First-principles data

SOGGA gives cubic MgZrPdIn (space group F-43m, no. 216) a theoretical band gap of 0.0 eV.

HSE06 predicts that rhombohedral Sc<sub>2</sub>BiS(11-20) (space group R-3m, no. 166) (5.7 Å film) has a theoretical band gap of 0.0 eV.

HSE06 predicts that SrCaAuAg (space group F-43m) has a theoretical band gap of 0.0 eV.

HSE06 predicts that hexagonal Y<sub>2</sub>PdAs<sub>2</sub> (space group P6<sub>3</sub>mc, no. 186) has a theoretical band gap of 0.0 eV.

PBEsol gives cubic NaTl<sub>2</sub>AlF<sub>6</sub> (space group Fm-3m, no. 225) a theoretical band gap of 4.3 eV.

HSE06 gives monoclinic Ta<sub>2</sub>VO<sub>6</sub>(010) (space group C2/m, no. 12) (3.7 Å film) a theoretical band gap of 1.6 eV.

HSE06 predicts that the (110) surface of TiNbVIr (space group F-43m) (13.1 Å film) has a theoretical band gap of 0.0 eV.

r2SCAN predicts that orthorhombic MoSiGe (space group Cmmm, no. 65) has a theoretical band gap of 0.0 eV.

HSE12 predicts that a 2D sheet of rhombohedral Zr<sub>3</sub>TaS<sub>8</sub> (space group R-3m, no. 166) (1 layer) has a theoretical band gap of 0.0 eV.

HSE06 predicts that monoclinic ordered CuInTe<sub>0.5</sub>S<sub>1.5</sub> (space group C2, no. 5) has a theoretical band gap of 1.2 eV.

HISS gives Hf4NO (space group P21/c) a theoretical band gap of 0.0 eV.

HISS+SOC predicts that orthorhombic TiW<sub>2</sub>NbO<sub>8</sub>(010) (space group Cmmm, no. 65) (10.3 Å film) has a theoretical band gap of 0.0 eV.

HSE12s predicts that the (110) surface of cubic MnAl (manganese aluminum) (space group Pm-3m, no. 221) (10.3 Å film) has a theoretical band gap of 0.0 eV.

PBEsol predicts that orthorhombic Ta<sub>4</sub>Nb<sub>5</sub>W (space group Amm2, no. 38) has a theoretical band gap of 0.0 eV.

HSE06 gives orthorhombic HfTi<sub>2</sub>AlN(110) (space group Cmcm, no. 63) (8.9 Å film) a theoretical band gap of 0.0 eV.

HSE06 predicts that BaPbOsO6 (space group C2) has a theoretical band gap of 1.0 eV.

r2SCAN gives the (110) surface of monoclinic BaNb<sub>2</sub>O<sub>6</sub> (barium metaniobate) (space group C2/m, no. 12) (10.8 Å film) a theoretical band gap of 4.2 eV. When bulk BaNb2O6 (C2221) is measured, the band gap is 3.84 eV (powder, diffuse reflectance).

HSE06 predicts that a (110) film of TaNiAl2 (about 8 Å thick (on the ordered crystal's own axes), with Ga for the outermost Al) has a theoretical band gap of 0.0 eV.

mBEEF predicts that trigonal LaAg<sub>3</sub>Sb<sub>2</sub>(10-10) (space group P-3m1, no. 164) (8.0 Å film) has a theoretical band gap of 0.0 eV.

LDA gives Ru2BC3 (space group Fmm2) a theoretical band gap of 0.0 eV.

HSE06 gives monoclinic Pd<sub>3</sub>PtGe<sub>2</sub> (space group C2/c, no. 15) a theoretical band gap of 0.0 eV.

HSE06 gives the (010) surface of HfPdSb (space group Pnma) (10.9 Å film) a theoretical band gap of 0.0 eV.

HSE06 gives tetragonal CsKPdH<sub>2</sub>(110) (space group I4mm, no. 107) (6.0 Å film) a theoretical band gap of 2.0 eV.

HSEsol gives cubic CaAg<sub>2</sub>In(110) (space group Fm-3m, no. 225) (9.8 Å film) a theoretical band gap of 0.0 eV.

PBEsol+U gives orthorhombic FeAsO<sub>4</sub> (ferric arsenate) (space group Pmn2<sub>1</sub>, no. 31) (remark: not the ground state) a theoretical band gap of 1.5 eV.

HSE06 gives Ca2Ti3PbO10 (space group P-1) a theoretical band gap of 3.8 eV.

HSE06 predicts that tetragonal Ag<sub>2</sub>CdGeS<sub>4</sub>(100) (space group I-42m, no. 121) (8.4 Å film) has a theoretical band gap of 1.3 eV. Measurements on bulk Ag2CdGeS4 (orthorhombic, Pna2_1, Pna21) find a band gap of 2.32 eV.

PBEsol predicts that anatase hafnium oxide has a theoretical band gap of 4.4 eV. Experiment gives HfO2 (amorphous) a band gap of 5.7 eV (electron energy loss spectroscopy).

HSE06 predicts that tetragonal Zr<sub>4</sub>In<sub>2</sub>N(110) (space group I4<sub>1</sub>/amd, no. 141) (7.8 Å film) has a theoretical band gap of 0.0 eV.

HSE06 gives Ra2LaOsO6 (space group Fm-3m) (remark: not the ground state) a theoretical band gap of 1.9 eV.

HSE12s+SOC gives rhombohedral SrPd<sub>2</sub>In(10-10) (space group R-3m, no. 166) (8.0 Å film) a theoretical band gap of 0.0 eV.

PBEsol gives the (101) surface of tetragonal InSb (indium antimonide) (space group P4<sub>2</sub>/mnm, no. 136) (12.0 Å film) a theoretical band gap of 0.6 eV. Measurements on bulk InSb (sphalerite, F-43m) find a band gap of 0.17 eV (300 K, direct).